{"formula": "YUO4", "sg": "I41/amd", "case": "Pa substituting for U, 1 in 4", "xc": "TM", "remark": "doubtful", "density of states within about 0.4 eV of the Fermi level [states/eV per atom]": 0.418, "spin polarisation near the Fermi level [%]": 87.73}
{"formula": "SrAgCu2Sb2", "sg": "P-3m1", "case": "In dopant on a Sb site, on 1 of 8 sublattice sites", "xc": "vdW-DF2", "density of states within about 0.4 eV of the Fermi level [states/eV per atom]": 0.351}
{"formula": "La8SnSb3Te4", "sg": "R-3m", "case": "neutral Te-site vacancy (site 1 of 2), supercell of 32 atoms", "xc": "r²SCAN", "density of states within about 0.4 eV of the Fermi level [states/eV per atom]": 0.492}
{"formula": "epsilon-TiO", "case": "Cr dopant on a Ti site (3-fold site), on 1 of 18 sublattice sites", "xc": "r²SCAN", "density of states within about 0.4 eV of the Fermi level [states/eV per atom]": 0.230, "spin polarisation near the Fermi level [%]": 28.12, "net spin moment of the cell [μB]": 2.261}
{"formula": "Sr2Ir4ZnSn3", "sg": "P-4m2", "case": "neutral Sn-site vacancy (4-fold site), supercell of 30 atoms", "xc": "AM05", "density of states within about 0.4 eV of the Fermi level [states/eV per atom]": 0.527}
{"formula": "TaCo4Al3", "sg": "I4/mmm", "xc": "GGA-PBEsol", "density of states within about 0.4 eV of the Fermi level [states/eV per atom]": 0.487, "spin polarisation near the Fermi level [%]": 27.84, "largest spin moment on one atom [μB]": 0.599}
{"formula": "Pd3Ag2Sn", "sg": "C2/m", "case": "Pt dopant on a Pd site (next to 6 Ag, 4 Pd and 2 Sn), on 1 of 18 sublattice sites", "xc": "GGA-PBEsol", "density of states within about 0.4 eV of the Fermi level [states/eV per atom]": 0.292}
{"formula": "Ag2CuAl2", "sg": "R3m", "case": "neutral Ag-site vacancy (next to 9 Ag and 3 Cu), supercell of 35 atoms", "xc": "r²SCAN+SOC", "density of states within about 0.4 eV of the Fermi level [states/eV per atom]": 0.295}
{"formula": "La4Ir3Ga", "sg": "Pmm2", "case": "Pt dopant on an Ir site (site 2 of 3), on 1 of 12 sublattice sites", "xc": "HSE", "density of states within about 0.4 eV of the Fermi level [states/eV per atom]": 0.514}
{"formula": "ScV3B8", "sg": "P6/mmm", "xc": "HSEsol", "density of states within about 0.4 eV of the Fermi level [states/eV per atom]": 0.244}
{"formula": "B2 YbIn", "xc": "HISS", "density of states within about 0.4 eV of the Fermi level [states/eV per atom]": 0.392}
{"formula": "Al8Ge", "sg": "I4/mmm", "xc": "MS2", "remark": "doubtful", "density of states within about 0.4 eV of the Fermi level [states/eV per atom]": 0.435}
{"formula": "Sr5BiAs2", "sg": "Fmmm", "xc": "GGA-PBEsol", "density of states within about 0.4 eV of the Fermi level [states/eV per atom]": 0.312}
{"formula": "La2Pd4Sb3As", "sg": "P-4m2", "case": "neutral Pd on the Sb site (5-fold site), supercell of 30 atoms", "xc": "HSE", "density of states within about 0.4 eV of the Fermi level [states/eV per atom]": 0.360}
{"formula": "Nb2Pt2S7Br", "sg": "Cm", "case": "near configuration", "xc": "rev-vdW-DF2", "remark": "doubtful: the average over energy may be far from the value at the Fermi level itself, and can even change the other way", "density of states within about 0.4 eV of the Fermi level [states/eV per atom]": 0.389}
{"formula": "ZrCuGe", "sg": "I4/mmm", "case": "Ga dopant on a Ge site, 25% Ga substitution", "xc": "r²SCAN+SOC", "density of states within about 0.4 eV of the Fermi level [states/eV per atom]": 0.421}
{"formula": "L12 Mn3Pt", "sg": "Pm-3m", "case": "Sn dopant on a Pt site, 12.5% Sn substitution", "xc": "r²SCAN", "density of states within about 0.4 eV of the Fermi level [states/eV per atom]": 0.573, "spin polarisation near the Fermi level [%]": -45.00, "net spin moment of the cell [μB]": 96.68, "largest spin moment on one atom [μB]": 4.007}
{"formula": "hexagonal Mn3Sn", "sg": "P6_3/mmc", "observed": "ordered moment = 2.54 μB (single crystal, for Mn, single-crystal neutron diffraction at 300 K)", "xc": "r²SCAN", "density of states within about 0.4 eV of the Fermi level [states/eV per atom]": 0.743, "spin polarisation near the Fermi level [%]": -48.40, "largest spin moment on one atom [μB]": 3.849}
{"formula": "Mo3ReSe8", "sg": "Imm2", "case": "P dopant on a Se site (site 4 of 4), on 1 of 16 sublattice sites", "xc": "GFN1-xTB (tight binding)", "remark": "doubtful: it relaxed to a cell whose proportions differ from the given one's by over 8%", "density of states within about 0.4 eV of the Fermi level [states/eV per atom]": 0.238}
{"formula": "HfZrCN", "sg": "P3m1", "case": "neutral Zr on the Hf site (site 1 of 3), supercell of 36 atoms", "xc": "r²SCAN", "density of states within about 0.4 eV of the Fermi level [states/eV per atom]": 0.218}
{"formula": "LaAu2ZnGa", "sg": "F222", "xc": "GGA-PBEsol", "density of states within about 0.4 eV of the Fermi level [states/eV per atom]": 0.594, "shear modulus (Hill average) [GPa]": 13.93, "Young's modulus (Hill average) [GPa]": 39.97, "Poisson's ratio (Hill average)": 0.434, "longitudinal speed of sound in a polycrystal [km/s]": 3.331, "transverse speed of sound in a polycrystal [km/s]": 1.135}
{"formula": "W3ReS4Se4", "sg": "Pmm2", "xc": "DFT-LDA", "density of states within about 0.4 eV of the Fermi level [states/eV per atom]": 0.236, "largest spin moment on one atom [μB]": 0.001}
{"formula": "6R-TaSe2", "case": "La dopant on a Ta site (site 1 of 2), on 1 of 8 sublattice sites", "xc": "r²SCAN+rVV10", "remark": "doubtful: the cells may differ in a second way, such as a distortion that only some of them made, so their differences needn't come from the stated change", "density of states within about 0.4 eV of the Fermi level [states/eV per atom]": 0.439}
{"formula": "Nb5W2Mo5", "sg": "C2/m", "xc": "GGA-PBEsol", "density of states within about 0.4 eV of the Fermi level [states/eV per atom]": 0.596}
{"formula": "In5Ga2Sb7", "sg": "F222", "case": "Hg dopant on an In site (site 3 of 3), on 1 of 15 sublattice sites", "xc": "r²SCAN", "density of states within about 0.4 eV of the Fermi level [states/eV per atom]": 0.395}
{"formula": "Mg14InSn", "sg": "P4/mmm", "case": "neutral Mg-site vacancy (site 1 of 5), supercell of 32 atoms", "xc": "TM", "remark": "doubtful", "density of states within about 0.4 eV of the Fermi level [states/eV per atom]": 0.397}
{"formula": "Zr4N", "sg": "Pm-3m", "case": "neutral Zr-site vacancy (12-fold site), supercell of 40 atoms", "xc": "vdW-DF-C09", "density of states within about 0.4 eV of the Fermi level [states/eV per atom]": 0.863}
{"formula": "Ni2Cu3Al3", "sg": "P-62m", "xc": "HSE", "density of states within about 0.4 eV of the Fermi level [states/eV per atom]": 0.224}
{"formula": "Ni", "sg": "Fm-3m", "observed": "ordered moment = 0.6 μB (for Ni, reduced to saturation at 0 K)", "xc": "PBEsol+SOC", "density of states within about 0.4 eV of the Fermi level [states/eV per atom]": 1.508, "largest spin moment on one atom [μB]": 0.643, "largest orbital moment on one atom, in size [μB]": 0.044}
{"formula": "Ru2IrCuAl4", "sg": "P4/mmm", "xc": "HSE", "density of states within about 0.4 eV of the Fermi level [states/eV per atom]": 0.203}
{"formula": "FeCo2NiB4", "sg": "Pm", "xc": "BLYP", "density of states within about 0.4 eV of the Fermi level [states/eV per atom]": 0.391}
{"formula": "Ca2CuO3", "sg": "Immm", "xc": "optB86b-vdW", "density of states within about 0.4 eV of the Fermi level [states/eV per atom]": 0.129}